First-principles data

Formula; Symmetry; Functional; Remark; Result; experiment
6H-B Ba3NiSb2O9; -; RPBE; -; local spin moment on Ni 1.49 μB; -
Ni3TeO6; R3; PBE+D3; D3 may have made this false; local spin moment on Ni 1.49 μB; ordered moment = 1.93 μB (for Ni, 1.5 K, neutron powder diffraction)
monoclinic TaNi3; -; r2SCAN0; -; local spin moment on Ni 0.96 μB; -
rock-salt NiO; -; r2SCAN0; -; local spin moment on Ni 1.72 μB; ordered moment = 1.8 μB (for Ni, neutron diffraction)
LaNiO2; P4/mmm; DFT-PBEsol; -; local spin moment on Ni 0.58 μB; -
millerite (NiS); -; revPBE; -; local spin moment on Ni 0.00 μB; NiS (B8 (NiAs type), P63/mmc): ordered moment = 1.5 μB (for Ni, at 0 K)
γ-Ni31Si12; -; r2SCAN0; -; local spin moment on Ni 1.35 μB; -
Li3NiCoMnO6; C2; BLYP; -; "local spin moment on Ni 1.45 μB; local spin moment on Mn 2.44 μB"; -
NiWO4; P2/c; DFT-PBE; -; local spin moment on Ni 1.51 μB; ordered moment = 2.25 μB (for Ni, by neutron diffraction, on a single crystal)
ilmenite-type NiTiO3; -; PBE0; -; local spin moment on Ni 1.71 μB; ordered moment = 2.25 μB (ilmenite, for Ni)
spinel NiCr2O4; Fd-3m; r2SCAN+D3; D3 may have made this false; "local spin moment on Ni 1.58 μB; local spin moment on Cr 2.37 μB"; NiCr2O4 (Fddd): ordered moment = 1.83 μB (for Ni, 2 K, neutron powder diffraction), ordered moment = 1.49 μB (for Cr, 2 K, neutron powder diffraction)
BaNiF4; Cmc21; B3LYP; -; local spin moment on Ni 1.73 μB; ordered moment = 1.96 μB (orthorhombic, for Ni, 4.2 K)
Heusler Ni2TiGa; Fm-3m; r2SCAN+rVV10; -; "local spin moment on Ni 0.00 μB; local spin moment on Ti 0.00 μB"; -
Nd3Ni13B2; P6/mmm; DFT-PBE; 4f moments left out; local spin moment on Ni 0.30 μB; -
NiPS3; C2/m; r2SCAN+D3; -; local spin moment on Ni 1.38 μB; ordered moment = 1.05 μB (monoclinic layered honeycomb, for Ni, quoted from earlier experiment)
gamma′-Ni3Al; Pm-3m; BLYP; -; local spin moment on Ni 0.27 μB; ordered moment = 0.075 μB (cubic Cu3Au type (L1_2), for Ni, magnetisation)
rutile-type NiF2; -; HSEsol; -; local spin moment on Ni 1.75 μB; ordered moment = 2 μB (tetragonal, for Ni, 23 K)
melonite (NiTe2); -; optB86b-vdW; -; local spin moment on Ni 0.00 μB; -
olivine-type LiNiPO4; -; HSE06+D3; D3 may have made this false; local spin moment on Ni 1.73 μB; ordered moment = 2.2 μB (olivine, for Ni)
pyrite-type NiSe2; Pa-3; BEEF-vdW; -; local spin moment on Ni 0.00 μB; -
Ni3S4; Fd-3m; revPBE+D3; D3 may have made this false; local spin moment on Ni 0.00 μB; -
LaNi12B6; Cmc21; revPBE; -; local spin moment on Ni 0.00 μB; -
perovskite KNiF3; -; vdW-DF3-opt2; -; local spin moment on Ni 1.51 μB; ordered moment = 2.2 μB (cubic, for Ni, 4.2 K)
Heusler Ni2MnIn; -; HSEsol; -; "local spin moment on Ni 0.93 μB; local spin moment on Mn 4.15 μB"; ordered moment = 0.34 μB (for Ni, 15 K, XMCD), ordered moment = 3.7 μB (for Mn, 15 K, XMCD)
vaesite (NiS2); -; HSE06+D3; D3 may have made this false; local spin moment on Ni 1.49 μB; ordered moment = 1.17 μB (for Ni)
Ni2SiO4 spinel; -; optB86b-vdW; -; local spin moment on Ni 1.54 μB; Ni2SiO4 (Pnma): ordered moment = 2.03 μB (for Ni, 2 K, neutron powder diffraction)
monoclinic NaNiO2; -; B3LYP; -; local spin moment on Ni 0.84 μB; ordered moment = 1 μB (monoclinic Jahn-Teller distorted layered structure, powder, for Ni, neutron diffraction)
La4Ni3O10; Cmce; vdW-DF2; -; local spin moment on Ni 0.96 μB; -
Ni3S2; R32; DFT-PBE; -; local spin moment on Ni 0.00 μB; -
CaCu5-type LaNi5; P6/mmm; rev-vdW-DF2; -; local spin moment on Ni 0.35 μB; -
Ni; -; DFT (LDA); -; local spin moment on Ni 0.63 μB; ordered moment = 0.6 μB (fcc, for Ni, 0 K, neutron diffraction)
L21 Ni2VGa; -; revPBE; -; "local spin moment on Ni 0.00 μB; local spin moment on V 0.00 μB"; -